Computed values

PBE gives ZrTi3S6O2 [Amm2] an atomic volume of 18.1 Å³ per atom.
PBEsol predicts that RhRu [C2] has an atomic volume of 13.4 Å³ per atom.
PET-MAD-S 1.6 (machine-learned potential) predicts that CuAu-ordered GaAs0.5P0.5 has an atomic volume of 21.5 Å³ per atom.
PBEsol predicts that MoO3 [P4/nmm] has an atomic volume of 14.0 Å³ per atom. Experimentally, MoO3 (Pnma) has a volume of 12.69 Å³/atom (diffraction).
rev-vdW-DF2 gives Sn2ZrS3Se3 [Cm] an atomic volume of 24.8 Å³ per atom.
PBE predicts that ordered Cd0.5Zn0.5Se [P3m1] has an atomic volume of 26.5 Å³ per atom.
optB88-vdW gives GeSb2Te4 [R3m] an atomic volume of 32.1 Å³ per atom.
MACE-MPA-0+D3(BJ) (machine-learned potential) predicts that gamma-InSe [R3m] has an atomic volume of 30.2 Å³ per atom.
CHGNet 0.3.0 (machine-learned potential) gives rock-salt magnesium selenide [Fm-3m] an atomic volume of 20.8 Å³ per atom.
PBEsol predicts that GaCaLiAs2 [P3m1] has an atomic volume of 21.0 Å³ per atom.
rVV10 predicts that MoSSe [Pnma] has an atomic volume of 20.1 Å³ per atom.
PET-MAD-S 1.6 (machine-learned potential) gives Zn6VHf [P4/mmm] an atomic volume of 14.7 Å³ per atom.
PET-OMAD-S (machine-learned potential) predicts that PdAg2ZnAl4 [Amm2] has an atomic volume of 15.6 Å³ per atom.
PBE predicts that LaSc3Ge4Si4 [C222] has an atomic volume of 19.8 Å³ per atom.
PBE predicts that GaTa12Ge3 [Fm-3] has an atomic volume of 17.4 Å³ per atom.
PBEsol gives Sc2AlGa3As6 [P31m] an atomic volume of 24.6 Å³ per atom.